DFT (LDA) predicts that the (110) facet of FePtGa2 (space group P4/mmm, No. 123) (d_slab = 6.3 Å) (remark: doubtful) has a workfunction of 5.21 eV. DFT-PBE predicts that the (010) facet of TaWSi4 (space group Cmmm, No. 65) (d_slab = 11.9 Å) has a workfunction of 4.25 eV. rSCAN predicts that the (010) surface of TiTaSi4 (space group P21/m) (3.6 Å film) has a workfunction of 4.53 eV. DFT (LDA) gives the (10-10) facet of TiMoN2 (space group P-3m1, No. 164) (d_slab = 4.9 Å) a workfunction of 4.76 eV. r2SCAN+SOC predicts that the (111) facet of Tl2WCl6 (space group Fm-3m, No. 225) (d_slab = 17.4 Å) has a workfunction of 4.64 eV. DFT (LDA) predicts that a sheet of Ge4H (with Br for the outermost H) (remark: doubtful) has a workfunction of 5.58 eV. DFT-r2SCAN predicts that the (010) facet of SnPbSi4Ge6 (space group Cm, No. 8) (d_slab = 6.1 Å) has a workfunction of 4.92 eV. DFT (LDA) gives the (11-20) facet of ZrTa2C3 (space group P-3m1, No. 164) (d_slab = 9.6 Å) a workfunction of 4.00 eV. DFT-PBE gives a (100) slab of MoPt (~9 Å thick ({0001} of the parent hexagonal lattice), outermost Mo replaced by Ni) a workfunction of 4.84 eV. rev-vdW-DF2 gives the (110) facet of Ta2MoCo (space group Fm-3m, No. 225) (d_slab = 8.9 Å) a workfunction of 4.82 eV. DFT-PBE predicts that the (11-20) surface of MoSiC2 (space group P3m1) (4.7 Å film) has a workfunction of 4.51 eV. PW91 predicts that the (001) surface of TaNb2C3 (space group I4/mmm) (13.5 Å film) has a workfunction of 3.73 eV. DFT-PBE gives the (001) facet of TiSe (space group Pnma, No. 62) (d_slab = 12.3 Å) a workfunction of 3.82 eV. DFT-PBE predicts that the (11-20) facet of TaNbCN (space group R3m, No. 160) (d_slab = 6.3 Å) has a workfunction of 3.94 eV. DFT-PBE predicts that the (100) facet of WVO4 (space group Cmmm, No. 65) (d_slab = 6.6 Å) has a workfunction of 4.64 eV. rVV10 predicts that a 2D sheet of graphite (C) (space group P63/mmc, No. 194) (2 layers thick) has a workfunction of 4.33 eV. When C (bilayer graphene, P63/mmc) is measured, the work function is 4.37 eV (few layers, film, 2 layers, 300 K, scanning Kelvin probe microscopy with gold-calibrated tip). DFT-PBEsol predicts that the (0001) facet of TiW4 (space group R-3m, No. 166) (d_slab = 4.6 Å) has a workfunction of 3.91 eV. r2SCAN+rVV10 predicts that a Pb-for-In substitution (next to 1 In and 3 Se) in a sheet of In3GaSe3S (Pb doping level: 16.7%) (remark: doubtful) has a workfunction of 4.50 eV. DFT (LDA) predicts that a sheet of Ge2P2Te (space group P-3m1) (2 layers) has a workfunction of 5.09 eV. r2SCAN+rVV10 gives the (001) facet of B20 MnSi (space group P213, No. 198) (d_slab = 8.9 Å) (remark: doubtful) a workfunction of 4.51 eV. PBE+D3(BJ) gives a 2D sheet of GeSSe (space group P3m1, No. 156) (3 layers thick) (remark: doubtful) a workfunction of 5.93 eV. DFT-PBEsol predicts that the (0001) surface of Rh3Si2 (space group P-3m1) (20.2 Å film) has a workfunction of 4.79 eV. DFT-PBEsol predicts that a (001) film of NiGe (about 9 Å thick, with Al for the outermost Ge) has a workfunction of 4.08 eV. DFT-r2SCAN gives a sheet of ZrSeTe (space group P3m1) (2 layers) (remark: doubtful) a workfunction of 4.97 eV. DFT (LDA) predicts that the (100) facet of CoNiB2 (space group Pmn21, No. 31) (d_slab = 7.4 Å) has a workfunction of 5.49 eV. DFT-r2SCAN gives a 2D sheet of TiSnSe4 (space group Pmn21, No. 31) (2 layers thick) a workfunction of 5.99 eV. DFT-PBE gives the (0001) facet of hcp Pb (space group P63/mmc, No. 194) (d_slab = 8.7 Å) a workfunction of 4.06 eV. In experiments on Pb (Fm-3m), the work function is 4.02 eV (mean of literature values). DFT-PBEsol gives a 2D sheet of SnTe2 a workfunction of 5.05 eV. DFT (LDA) predicts that the (11-20) facet of Ti3NbN4 (space group R-3m, No. 166) (d_slab = 4.5 Å) has a workfunction of 3.77 eV. DFT-PBEsol gives the (100) facet of TiGeSi (space group Fdd2, No. 43) (d_slab = 7.3 Å) a workfunction of 4.03 eV. DFT-PBE gives a (110) slab of NiAl (thickness ≈ 12 Å, Sn substituted for the outermost Al) a workfunction of 4.15 eV. vdW-DF-C09 predicts that the (100) facet of Ti2Mo2CN (space group I-4m2, No. 119) (d_slab = 6.3 Å) has a workfunction of 3.64 eV.